{"compound": "CuHgSBr", "space_group": "Pmma", "system": "Se replacing Br (Se_Br) (site 1 of 2), 25% Se substitution", "method": "PBE", "lattice constant a [Å]": 9.894, "unit-cell edge length b [Å]": 4.032, "c-axis length [Å]": 10.03, "average distance from the impurity site to the 2 nearest atoms [Å]": 2.467, "change in average atomic volume [%]": -0.478}
{"compound": "Sn2SSe3", "space_group": "Pm", "method": "PBE+D3(BJ)", "lattice constant a [Å]": 5.959, "unit-cell edge length b [Å]": 3.800, "c-axis length [Å]": 6.572, "density [g/cm³]": 5.649, "nearest-neighbor distance averaged over all atoms [Å]": 2.667, "β angle of the conventional unit cell [degrees]": 90.01}
{"compound": "chalcopyrite ZnSiP2", "space_group": "I-42d", "system": "(110) surface, 3.8 Å film", "method": "PBEsol", "theoretical lowest direct band-gap energy E_dir [eV]": 1.492, "measured": "bulk ZnSiP2 (chalcopyrite, I-42d): smallest direct gap 2.98 eV (A transition, pseudodirect material)"}
{"compound": "BeFeNiSi", "space_group": "F-43m", "method": "PBEsol", "DOS within ~0.2 eV of EF [states/eV per atom]": 0.492, "mean carrier speed at the Fermi energy [10⁵ m/s]": 2.970, "Hill-averaged shear modulus GH [GPa]": 118.0, "Hill Young's modulus EH [GPa]": 302.8, "C11 [GPa]": 331.4, "C12 [GPa]": 183.2}
{"compound": "RbZn4As3", "space_group": "P4/mmm", "system": "neutral As-on-Zn antisite, 32-atom cell", "method": "r2SCAN", "mean outward NN displacement Δr around the defect [Å]": 0.064, "greatest distance moved by any host atom [Å]": 0.190}
{"compound": "InAlSb2 (11-20)", "space_group": "R3m", "system": "6.7 Å slab", "method": "PBEsol", "surface energy per unit area [J m⁻²]": 0.57}
{"compound": "Sc2O3", "space_group": "R-3c", "method": "LDA", "C44 [GPa]": 92.44, "ν_VRH": 0.308, "longitudinal wave speed cL in a polycrystal [km s⁻¹]": 8.819, "polycrystalline shear wave velocity [km s⁻¹]": 4.642, "θD from the mean sound velocity [K]": 690.5, "measured": "Sc2O3 (Ia-3): Poisson's ratio 0.288 (polycrystal, 99.8% dense, ultrasonic pulse-echo), longitudinal speed of sound 8.803 km/s (polycrystal, 99.8% dense, ultrasonic pulse-echo), transverse speed of sound 4.8 km/s (at room temperature, by ultrasonic pulse-echo, on a polycrystal)"}
{"compound": "SrPbMgMoO6", "space_group": "I-4", "method": "r²SCAN+rVV10", "harmonic mean of the directional hole effective masses [m₀]": 1.285, "maximum zone-centre vibrational frequency of the computational cell [cm^-1]": 815.3}
{"compound": "Si5Ge3", "space_group": "P-43m", "method": "LDA", "maximum zone-centre vibrational frequency of the computational cell [cm^-1]": 476.5, "alloy formation energy referenced to the Fd-3m phases of germanium and silicon [meV/atom]": 11.98}
{"compound": "TaNbW2O8 (010)", "space_group": "Cmm2", "system": "3.5 Å slab", "method": "PBEsol", "work function [eV]": 5.17}
{"compound": "Cu3AgI4", "space_group": "P-43m", "method": "WC", "E_f [eV/atom]": -0.29}
{"compound": "LaSiGeTaO8", "space_group": "I-4m2", "method": "PBE", "remark": "doubtful: it includes the strain energy of another functional's geometry", "E_f [eV/atom]": -2.47}
{"compound": "Pb2CdS2Se", "space_group": "P3m1", "system": "neutral Se antisite on the S site (Se_S) (next to 3 Cd and 3 Pb), pure-element reservoirs, 24-atom supercell", "method": "PBEsol", "remark": "doubtful: it includes the strain energy of another functional's geometry", "defect formation energy [eV]": -0.02}
{"compound": "NiRu3Al4", "space_group": "Im-3m", "method": "PBEsol", "density [g/cm³]": 7.595, "nearest-neighbor distance averaged over all atoms [Å]": 2.555, "lattice constant a [Å]": 5.901, "average nearest-neighbor distance around Ru (CN = 8) [Å]": 2.555, "average nearest-neighbor distance around Ni (CN = 8) [Å]": 2.555}
{"compound": "Ba2PbTiO6", "space_group": "Cm", "system": "neutral Ba vacancy, 30-atom cell, from the pure elements", "method": "SevenNet-0 (machine-learned potential)", "defect formation energy [eV]": 7.88}
{"compound": "InGaO3 (0001)", "space_group": "R-3", "system": "14.3 Å slab", "method": "PBEsol", "remark": "doubtful: it includes the strain energy of another functional's geometry", "surface energy per unit area [J m⁻²]": 1.15}
{"compound": "CoNiPd2Si8", "space_group": "Pmmm", "method": "r2SCAN", "density [g/cm³]": 5.415, "nearest-neighbor distance averaged over all atoms [Å]": 2.345, "lattice constant a [Å]": 3.826, "unit-cell edge length b [Å]": 5.802, "c-axis length [Å]": 7.669, "average nearest-neighbor distance around Ni (CN = 8) [Å]": 2.345}
{"compound": "ZrSn3Se8", "space_group": "P-3m1", "method": "r²SCAN+D3(BJ)", "average volume per atom [Å3/atom]": 26.2}
{"compound": "orthorhombic magnesium silicon nitride", "system": "C replacing N (C_N) (site 1 of 2), 1 out of 16", "method": "LDA", "lattice constant a [Å]": 5.306, "unit-cell edge length b [Å]": 6.435, "c-axis length [Å]": 4.954, "average distance from the impurity site to the 2 nearest atoms [Å]": 1.819, "change in average atomic volume [%]": 1.254}
{"compound": "GeSiN2O", "space_group": "P21", "system": "Ga replacing Si (Ga_Si), 1 out of 6", "method": "r2SCAN", "remark": "doubtful: it includes the strain energy of another functional's geometry", "ΔE_sub [eV]": 4.44}
{"compound": "MnNiS2 (10-10)", "space_group": "R-3m", "system": "4.8 Å slab", "method": "LDA", "surface energy per unit area [J m⁻²]": 0.02}
{"compound": "matlockite-type BaFI (100)", "system": "6.9 Å slab", "method": "HSE06@PBE", "theoretical electronic band gap [eV]": 4.09}
{"compound": "MgCd3S2Te2", "space_group": "R3m", "system": "(11-20) surface, 8.7 Å film", "method": "PBEsol", "theoretical electronic band gap [eV]": 1.55}
{"compound": "Ge5Si (100)", "space_group": "Imm2", "system": "4.0 Å film with H-terminated surfaces", "method": "HSE06", "theoretical electronic band gap [eV]": 2.79}
{"compound": "tungsten disilicide", "space_group": "Immm", "system": "at a (100) biaxial strain of -0.5%", "method": "PBEsol", "DOS within ~0.4 eV of EF [states/eV per atom]": 0.124}
{"compound": "HgMgZn4S4Se2", "space_group": "Cm", "method": "PBE", "electron effective mass m* [m₀]": 0.14}
{"compound": "Si9Ge3N16", "space_group": "P1", "system": "neutral N vacancy (V_N) (site 6 of 16), pure-element reservoirs, 28-atom supercell", "method": "LDA", "remark": "doubtful", "defect formation energy [eV]": 4.74}
{"compound": "MoVS4", "space_group": "Pmmn", "system": "sheet, 1 layer", "method": "LDA", "cleavage energy [J m⁻²]": 0.37}
{"compound": "In3Ga2As5", "space_group": "Imm2", "system": "(100) surface, 4.2 Å film", "method": "r2SCAN", "surface energy per unit area [J m⁻²]": 0.49}
{"compound": "calcium orthostannate", "space_group": "Pbam", "system": "Bi replacing Sn (Bi_Sn), 1 out of 4", "method": "PBE", "remark": "doubtful", "total spin magnetic moment of the cell [Bohr magnetons]": 0.500, "largest on-site spin moment [Bohr magnetons]": 0.085}
{"compound": "TiS3", "space_group": "P21/m", "method": "GFN1-xTB (tight binding)", "remark": "doubtful", "average volume per atom [Å3/atom]": 16.2, "measured": "volume 18.12 Å³/atom (293 K, diffraction)"}
{"compound": "Ga4PN3", "space_group": "P-43m", "method": "r2SCAN", "theoretical electronic gap between occupied and empty levels [eV]": 0.128}